r²SCAN run on Zr3TaW8 (P3m1) finished: formation energy from the elements = -0.07 eV per atom
rev-vdW-DF2 run on TaMo3Se4S2Te2 (Cm) (remark: doubtful: it includes the strain energy of another functional's geometry) finished: formation energy from the elements = -0.65 eV per atom
optB88-vdW run on CsTlK2S2 (Pmn21) finished: formation energy from the elements = -1.20 eV per atom
r²SCAN+SOC run on Hf2ZrIn3 (Cmmm) finished: formation energy from the elements = -0.32 eV per atom
GGA-PBEsol run on MgSc2Se (R-3m) finished: formation energy from the elements = -0.80 eV per atom
vdW-DF3-opt1 run on K4Si2As3P (Cm) finished: formation energy from the elements = -0.50 eV per atom
PET-OMat-S (machine-learned potential) run on FePtNi2 (I-4m2) finished: formation energy from the elements = -0.17 eV per atom
GGA-PBEsol run on BaAg2SnS3Se (P1) finished: formation energy from the elements = -0.77 eV per atom
GGA-PBEsol run on LaY3Bi2AsTe (C2/m) finished: formation energy from the elements = -1.23 eV per atom
HSE06 run on LiCo2IO6 (R3) (remark: doubtful: it includes the strain energy of another functional's geometry) finished: formation energy from the elements = -0.97 eV per atom
r²SCAN run on TaIr2RuSi2 (I4mm) finished: formation energy from the elements = -0.65 eV per atom
N12 run on Ca2NF (Fd-3m) (remark: doubtful: it includes the strain energy of another functional's geometry) finished: formation energy from the elements = -1.92 eV per atom
r²SCAN run on InSb2Se (P-1) finished: formation energy from the elements = -0.28 eV per atom
GGA-PBEsol run on Zn4TeSSe2 (Pm) finished: formation energy from the elements = -0.60 eV per atom
WC run on HfZr2N3 (P21/m) (remark: doubtful: it includes the strain energy of another functional's geometry) finished: formation energy from the elements = -2.15 eV per atom
optPBE-vdW run on LaCrCl5F (I4mm) finished: formation energy from the elements = -2.10 eV per atom
vdW-DF2 run on KTlInF7 (Amm2) (remark: doubtful: it includes the strain energy of another functional's geometry) finished: formation energy from the elements = -2.44 eV per atom
GGA-PBEsol run on ScInZnSe3 (Cmcm) finished: formation energy from the elements = -0.98 eV per atom
r²SCAN+SOC run on Ca2SnTe3 (P-3m1) (remark: doubtful: it includes the strain energy of another functional's geometry) finished: formation energy from the elements = -1.33 eV per atom
r²SCAN run on Y4BiTe2S (Imma) finished: formation energy from the elements = -1.53 eV per atom
HSE06 run on Ta5Te4 (I4/m) finished: formation energy from the elements = -0.26 eV per atom
AM05 run on Ca2PdIn8 (P4/mmm) (remark: doubtful: it includes the strain energy of another functional's geometry) finished: formation energy from the elements = -0.38 eV per atom
LDA run on Ba2SiSe2S2 (P21/m) (remark: doubtful: it includes the strain energy of another functional's geometry) finished: formation energy from the elements = -1.58 eV per atom
PET-MAD-S 1.6+D3(BJ) (machine-learned potential) run on Zn2STe (I-42d) finished: formation energy from the elements = -0.78 eV per atom
WC run on Mn2Sn3O8 (C2/m) (remark: doubtful: it includes the strain energy of another functional's geometry) finished: formation energy from the elements = -1.49 eV per atom
GGA-PBEsol run on V9Se8 (P1) finished: formation energy from the elements = -0.73 eV per atom
HSE06 run on Sr2RuGa (R3m) finished: formation energy from the elements = -0.20 eV per atom
LAK run on HfMo2O8 (P-3m1) (remark: doubtful: it includes the strain energy of another functional's geometry) finished: formation energy from the elements = -2.71 eV per atom
BLYP run on Sc2LiAgHf2Se8 (Imm2) finished: formation energy from the elements = -1.50 eV per atom
PET-MAD-S 1.6 (machine-learned potential) run on Sc4S (R-3m) finished: formation energy from the elements = -0.79 eV per atom
r²SCAN run on Ta2N (P-31m) finished: formation energy from the elements = -1.03 eV per atom; vs experimental value: formation enthalpy -270.7 kJ/mol (298.15 K, combustion bomb calorimetry)
SevenNet-0 (machine-learned potential) run on CaRhP (P213) finished: formation energy from the elements = -1.07 eV per atom